ordered Mg0.25Zn0.75Se [P-43m, No. 215]
functional: HSE06 hybrid DFT
computed band gap: 2.64 eV

Ba3N2O12Si6 [P-3, No. 147]
functional: HSE06 hybrid DFT
computed band gap: 6.34 eV
observed: optical gap = 5.25 eV (powder, Tauc plot with exponent 1/2, diffuse reflectance)

AuBaErSe3 [Cmcm, No. 63]
functional: HSE06 hybrid DFT
remark: 4f levels left out
computed band gap: 1.92 eV

CsNaTe [P4/nmm, No. 129]
functional: r2SCAN meta-GGA
computed band gap: 2.59 eV

BiHoTe3 [R3m, No. 160]
functional: HSE06+D3
remark: 4f levels left out
computed band gap: 1.11 eV

O9Ti3Y2 [Pnma, No. 62]
functional: HSEsol
computed band gap: 4.27 eV

Cs2SeS [Imm2]
functional: G0W0 with spin-orbit coupling
computed band gap: 3.75 eV

Cs2GeTe4 [Pnma]
functional: r2SCAN meta-GGA
computed band gap: 0.75 eV

O2Sc2Sn [I4/mmm, No. 139]
functional: HSE06 hybrid DFT
computed band gap: 0.00 eV

CsGaP [Immm]
functional: HSE06 hybrid DFT
computed band gap: 0.25 eV

raspite (PbWO4) [P21/c]
functional: DD-RSH-CAM with spin-orbit coupling
computed band gap: 4.65 eV
observed: optical gap = 3.75 eV (6 K, exciton band from reflectance with Kramers-Kronig analysis)

Sr24MgIr7O48 [P-1]
functional: HSE06 hybrid DFT
computed band gap: 1.86 eV

InNaS2 [R-3m, No. 166]
functional: an optimally tuned hybrid with spin-orbit coupling
computed band gap: 3.25 eV
observed: band gap = 2.3 eV

cesium silver bismuth chloride double perovskite
functional: HSE06 hybrid DFT
computed band gap: 2.76 eV
observed: band gap = 2.77 eV (double perovskite)

Ga4HgSb4Te [R3m, No. 160]
functional: HSE06 hybrid DFT
computed band gap: 0.45 eV

As3RbSn3 [Pnma, No. 62]
functional: HSE06 hybrid DFT
computed band gap: 0.99 eV